In2CN (11-20) [R-3m], film thickness 8.4 Å | GGA-PBE | DOS within ~0.2 eV of EF 0.494 states/eV per atom
In2Cu [Fm-3m], V_In (q = 0) center, simulation box of 24 atoms | GGA-PBEsol | DOS within ~0.4 eV of EF 0.370 states/eV per atom
beta-AlNi (110), film thickness 4.1 Å | r²SCAN | electron work function 4.85 eV [expt.: work function = 4.81 eV (CsCl structure (B2), (110) face, photoemission low-energy cutoff)]
AgNO2 [Imm2], sheet, 1 layer | PBE0@PBE | electron affinity 4.42 eV
LaCeO2Te [I4mm] | MACE-MPA-0 (machine-learned potential) | second-order elastic constant C44 30.25 GPa
C54 TiSi2 (001), film thickness 10.7 Å | r²SCAN | electron work function 3.73 eV [expt.: TiSi2 (Fddd): work function = 3.95 eV]
Ni3Pd, (111) film, about 8 Å thick, with Au for the outermost Ni | GGA-PBEsol | DOS within ~0.2 eV of EF 1.248 states/eV per atom | spin polarisation near the Fermi level -72.92 % | highest spin moment of any atom 0.772 Bohr magnetons
TiGe2O6 (001) [C2], film thickness 11.7 Å | HSE | electron affinity 3.67 eV